DFT results

crystal & symmetry & system & functional & calculated band gap [eV] & expt. \\
\hline
trigonal ordered Cd$_{0.5}$Zn$_{0.5}$S$_{0.5}$Se$_{0.5}$ & P3m1, no. 156 & under +3.38% shear between [0001] and [11$\bar{2}$0] & PBE+D3(BJ) & 0.71 & Cd0.5Zn0.5S0.5Se0.5 (wurtzite, P63mc): band gap 2.43 eV (film, 300 K, optical transmission) \\